Computed values

tetragonal CoSb2O6 (cobalt antimonate) (P4_2/mnm); r2SCAN; P-wave velocity 7.12 km s⁻¹; transverse sound speed cT 3.87 km s⁻¹; TD 562 K
hcp Hf (P63/mmc); r²SCAN+rVV10; P-wave velocity 3.83 km s⁻¹; transverse sound speed cT 2.16 km s⁻¹; TD 255 K; vs experiment: longitudinal speed of sound 3.86 km/s (ultrasonic), transverse speed of sound 2000 m/s, or 2 km/s (hcp), Debye temperature 252 K (hex)
monoclinic gallium telluride; r2SCAN; P-wave velocity 2.42 km s⁻¹; transverse sound speed cT 1.44 km s⁻¹; TD 128 K; vs experiment: Debye temperature 158 K (monoclinic)
layered perovskite distrontium ruthenate (I4/mmm); revPBE; P-wave velocity 6.00 km s⁻¹; transverse sound speed cT 3.32 km s⁻¹; TD 454 K; vs experiment: Debye temperature 417 K (polycrystal, calorimetric, low-temperature limit, fit 4-12 K, relaxation calorimetry)
ferroelectric lithium tantalate; PBEsol; P-wave velocity 5.74 km s⁻¹; transverse sound speed cT 3.44 km s⁻¹; TD 517 K; vs experiment: longitudinal speed of sound 6.2 km/s (single crystal), transverse speed of sound 3.514 km/s (trigonal, 298 K, Hill average of measured adiabatic single-crystal elastic constants), Debye temperature 504 K (from elastic constants, tantalum-rich crystal)
γ-silicon nitride; BLYP; P-wave velocity 12.4 km s⁻¹; transverse sound speed cT 7.94 km s⁻¹; TD 1252 K; vs experiment: longitudinal speed of sound 12.55 km/s (cubic spinel (gamma), ceramic, Brillouin scattering), transverse speed of sound 7.84 km/s (cubic spinel (gamma), ceramic, Brillouin scattering); Si3N4 (amorphous): Debye temperature 985 K
cubic LaOs4Sb12 (Im-3); r²SCAN+D4; P-wave velocity 4.53 km s⁻¹; transverse sound speed cT 2.56 km s⁻¹; TD 292 K; vs experiment: Debye temperature 270 K (single crystal, calorimetric, relaxation calorimetry)
Mo2BC (Cmcm); PBE; P-wave velocity 8.14 km s⁻¹; transverse sound speed cT 4.68 km s⁻¹; TD 706 K; vs experiment: Debye temperature 529 K (orthorhombic, calorimetric, counted per Mo atom only)
Mn5Si3-type Zr5Si3 (P63/mcm); revTPSS; P-wave velocity 6.61 km s⁻¹; transverse sound speed cT 3.93 km s⁻¹; TD 485 K; vs experiment: Debye temperature 434 K (calorimetric, low-temperature specific heat)
IrSb3 (Im-3); AM05; P-wave velocity 4.57 km s⁻¹; transverse sound speed cT 2.63 km s⁻¹; TD 297 K; vs experiment: longitudinal speed of sound 4675 m/s (skutterudite, 298 K, ultrasonic), transverse speed of sound 2717 m/s (skutterudite, 298 K, ultrasonic), Debye temperature 303 K (skutterudite)
stibnite antimony trisulfide (Pnma); PBEsol; P-wave velocity 3.35 km s⁻¹; transverse sound speed cT 1.92 km s⁻¹; TD 214 K; vs experiment: Debye temperature 310 K (orthorhombic)
rock-salt hafnium nitride (Fm-3m); RPBE; P-wave velocity 5.77 km s⁻¹; transverse sound speed cT 3.29 km s⁻¹; TD 471 K; vs experiment: Debye temperature 291 K (NaCl type, 298 K, diffraction, X-ray Debye-Waller factors)
cubic Gd3Ga5O12 (gadolinium gallium garnet) (Ia-3d); RPBE; P-wave velocity 5.92 km s⁻¹; transverse sound speed cT 3.30 km s⁻¹; TD 470 K; vs experiment: longitudinal speed of sound 6.4 km/s (garnet, single crystal, 293 K, Hill average of single-crystal constants, adiabatic, ultrasonic pulse), transverse speed of sound 3.529 km/s (garnet, single crystal, 298 K, Hill average of single-crystal constants, adiabatic, ultrasonic pulse), Debye temperature 515 K (garnet, from elastic constants)
ThCr2Si2-type LaPd2As2; PBEsol; P-wave velocity 4.47 km s⁻¹; transverse sound speed cT 2.21 km s⁻¹; TD 276 K; vs experiment: Debye temperature 261 K (ThCr2Si2 type, collapsed tetragonal, calorimetric)
bcc tantalum; PBE+D3; P-wave velocity 4.22 km s⁻¹; transverse sound speed cT 2.05 km s⁻¹; TD 263 K; vs experiment: longitudinal speed of sound 4100 m/s (bcc), transverse speed of sound 2036 m/s (293 K), Debye temperature 245 K (bcc, calorimetric, approximate)
SrAuSi3 (I4mm); revPBE; P-wave velocity 4.58 km s⁻¹; transverse sound speed cT 2.50 km s⁻¹; TD 305 K; vs experiment: Debye temperature 410 K (BaNiSn3 type, polycrystal, calorimetric, specific heat)
cubic strontium fluoride; r2SCAN; P-wave velocity 5.36 km s⁻¹; transverse sound speed cT 2.90 km s⁻¹; TD 381 K; vs experiment: longitudinal speed of sound 5.435 km/s (fluorite), transverse speed of sound 2.852 km/s (260 K, Hill average of single-crystal elastic constants), Debye temperature 380 K (from elastic constants, ultrasonic elastic constants at low temperature)
GdAgGe (P-62m); revPBE; P-wave velocity 3.94 km s⁻¹; transverse sound speed cT 2.29 km s⁻¹; TD 270 K
spinel manganese thiochromite (Fd-3m); LDA; P-wave velocity 5.75 km s⁻¹; transverse sound speed cT 2.99 km s⁻¹; TD 393 K
cubic La3Te4 (I-43d); BEEF-vdW; P-wave velocity 3.39 km s⁻¹; transverse sound speed cT 1.81 km s⁻¹; TD 187 K; vs experiment: Debye temperature 205 K (calorimetric, low-temperature heat capacity)
half-Heusler niobium iron antimonide; optB88-vdW; P-wave velocity 5.64 km s⁻¹; transverse sound speed cT 3.03 km s⁻¹; TD 384 K; vs experiment: Debye temperature 375 K (polycrystal, calorimetric, C/T vs T² fit below 11 K)
YbIn3 (Pm-3m); rev-vdW-DF2; P-wave velocity 3.10 km s⁻¹; transverse sound speed cT 1.81 km s⁻¹; TD 205 K
alpha-Sm (R-3m); BLYP; P-wave velocity 2.98 km s⁻¹; transverse sound speed cT 1.70 km s⁻¹; TD 171 K; vs experiment: longitudinal speed of sound 2.875 km/s (293 K), transverse speed of sound 1.64 km/s, Debye temperature 169 K (α, 0 K, from elastic constants)
bismuth-I; r2SCAN; P-wave velocity 2.24 km s⁻¹; transverse sound speed cT 1.21 km s⁻¹; TD 114 K; vs experiment: longitudinal speed of sound 2.18 km/s (plate (bulk) velocity), transverse speed of sound 1.1 km/s (polycrystal, 293 K), Debye temperature 119 K (0 K)